Y₂GeSiO₇ in Cm by r2SCAN => mean electron effective mass 0.49 m_e
Zr2N2S in P63/mmc by PBEsol => lattice constant a 3.593 Å, lattice constant c 12.71 Å, density 5.667 g/cm³, mean distance to the nearest neighbour 2.255 Å, shortest distance from S to its first shell of neighbours 2.794 Å, longest distance from S to its first shell of neighbours 3.105 Å; vs measured: a = 3.611, c = 12.818 Å (diffraction)